DFT-PBEsol run on Al3CuLa in I4mm, No. 107 finished: atomic volume = 19.2 Å³/atom
HSEsol+SOC run on Ni3Hf5 in P4/mmm, No. 123 finished: atomic volume = 17.0 Å³/atom
DFT-PBEsol run on GaCo3Sc2 in R-3m, No. 166, at 5 GPa finished: atomic volume = 13.2 Å³/atom
rev-vdW-DF2 run on Hf2As3S in P4mm, No. 99 finished: atomic volume = 18.7 Å³/atom
hybrid DFT (HSE06) run on Sc3Zn2Ga in P-3m1 finished: atomic volume = 18.8 Å³/atom
PET-OMAD-S (machine-learned potential) run on SnPb3S4 in R-3m, No. 166 finished: atomic volume = 25.2 Å³/atom
MS1 run on In2AlAs3 in P6_322, No. 182 finished: atomic volume = 21.6 Å³/atom
DFT (LDA) run on r-BN finished: atomic volume = 8.6 Å³/atom; vs measured: BN (F-43m): volume 5.91 Å³/atom (diffraction)
AM05 run on davemaoite (CaSiO3) in Pm-3m, No. 221 finished: atomic volume = 9.1 Å³/atom; vs measured: CaSiO3 (P-1): volume 12.56 Å³/atom (diffraction)
vdW-DF-C09 run on HgCd2Se2S in Cm, No. 8 finished: atomic volume = 27.0 Å³/atom
r2SCAN+rVV10 run on CoRhCaP2 in I-4m2, No. 119 finished: atomic volume = 14.8 Å³/atom
HISS+SOC run on WTa2Ti in P4/mmm, No. 123 finished: atomic volume = 17.3 Å³/atom
optPBE-vdW run on Ga2Au2CaSr in P-3m1, No. 164 finished: atomic volume = 23.8 Å³/atom
rVV10 run on ZrGaAl2 in I4/mmm, at 20 GPa finished: atomic volume = 15.4 Å³/atom
hybrid DFT (HSE06) run on RuO2 in Pa-3, No. 205 finished: atomic volume = 9.2 Å³/atom; vs measured: RuO2 (P42/mnm): volume 10.46 Å³/atom (diffraction)
hybrid DFT (HSE06) run on Zn2Rb2OSe2 in C2/m, No. 12 finished: atomic volume = 24.5 Å³/atom
DFT (r2SCAN) run on GaCuNi in Amm2, No. 38 finished: atomic volume = 14.0 Å³/atom
DFT (LDA) run on SnCdAgCuSSe3 in P1, No. 1 finished: atomic volume = 24.0 Å³/atom
DFT (r2SCAN) run on Ge3Si2C in P3m1, +1.6% biaxial strain in the (11-20) plane finished: atomic volume = 18.6 Å³/atom
PET-MAD-S 1.6 (machine-learned potential) run on NaAuTe in F-43m finished: atomic volume = 25.9 Å³/atom; vs measured: NaAuTe (P63/mmc): volume 25.54 Å³/atom (diffraction)
AM05 run on Ru2LaBGe2 in P4/mmm, No. 123 finished: atomic volume = 16.0 Å³/atom
hybrid DFT (HSE06) run on AlInCaGe2 in P3m1, No. 156 finished: atomic volume = 23.5 Å³/atom
rigid-ion Morse (force field) run on CaSnO3 in R-3, -2% biaxial strain in the (0001) plane finished: atomic volume = 13.1 Å³/atom; vs measured: unstrained CaSnO3 (R-3): volume 13.29 Å³/atom (diffraction)
PET-OMat-S (machine-learned potential) run on Al2NiPtCo2 in P4mm, No. 99 finished: atomic volume = 12.3 Å³/atom